Computed values

tetragonal GeZr3O8 in P-4m2
functional: PBEsol
mean atomic volume: 10.9 Å³ per atom
observed: GeZr3O8 (I-42m): volume = 10.91 Å³/atom (diffraction)

monoclinic ordered Cs0.5Rb1.5CuSn in Pm
functional: PBEsol
mean atomic volume: 38.3 Å³ per atom